compound & space group & system & measured & theory & remark & computed bandgap [eV] \\
\hline
orthorhombic BN & Fmm2 & - & BN (hexagonal, P63/mmc): band gap 6.4 eV (approximate) & LDA & - & 3.23 \\
rhombohedral Ca₂N & R3̄m & at 3 GPa & - & PBEsol & - & 0.00 \\
NaInSe2 & R-3m & - & - & r²SCAN & - & 1.52 \\
orthorhombic ordered Sn₀.₅Ge₀.₅O₂ & Cmmm & - & - & PBE & - & 1.03 \\
tetragonal ordered InP₀.₅As₀.₅ & P4̄m2 & - & - & LDA & doubtful: the gap is so narrow that the bands may be crossed or inverted & 0.05 \\
rock-salt BaSe & - & at 2 GPa & BaSe (NaCl type, Fm-3m) at ambient pressure: band gap 3.42 eV (single crystal, 2 K, indirect, X conduction band to Γ valence band) & PBEsol & - & 1.70 \\
fluorite CdF2 & Fm-3m & - & band gap 7.8 eV (an indirect gap, at an unstated temperature) & MS2 & - & 3.33 \\
rock-salt CsH & Fm3̄m & - & band gap 4.4 eV (at zero pressure) & r²SCAN & - & 2.66 \\
hexagonal ordered Mg₀.₅Zn₀.₅O & P6̄m2 & ε_biax = +2% in the (0001) plane & Mg0.5Zn0.5O (alloy, P63mc): band gap 4.5 eV (film) & HSE06@PBE & - & 2.83 \\
4H-Au & P6₃/mmc & - & Au (Fm-3m): band gap 0 eV (a metal, no gap) & LDA+SOC & - & 0.00 \\
PbSb2O6-type CaSb₂O₆ & - & - & band gap 5.0 eV (powder, optical) & HSE06@PBE & - & 4.64 \\
rock-salt RbF & Fm3̄m & - & band gap 10.4 eV & GW (G0W0@PBE) & - & 9.01 \\
rhombohedral ZrVWC₂ & R3m & - & - & PBEsol & - & 0.00 \\
pyrite-type RuS₂ & - & - & band gap 1.22 eV (single crystal, optical absorption) & PBE & - & 0.58 \\
cubic Ca₃NSb & Pm3̄m & +1.6% axial strain in the [001] direction & - & HSE06 & - & 1.07 \\
rock-salt CaSe & Fm3̄m & at 1.5 GPa & CaSe (NaCl structure, Fm-3m) at ambient pressure: band gap 3.85 eV (2 K, indirect, X-Gamma) & optB88-vdW & - & 2.00 \\